According to PBEsol, fully quasi-harmonic, L12 scandium trialuminide [Pm-3m] has a mean linear thermal expansion at 300 K in the full quasi-harmonic approximation by PBEsol of 13.7 10⁻⁶/K. Experimentally, ScAl3 (Pm-3m) has a linear thermal expansion coefficient of 16 10⁻⁶/K (polycrystal, 298 to 1173 K, push-rod dilatometry).

According to PBEsol, fully quasi-harmonic, ThSb [Fm-3m] has a mean linear thermal expansion at 300 K in the full quasi-harmonic approximation by PBEsol of 7.2 10⁻⁶/K.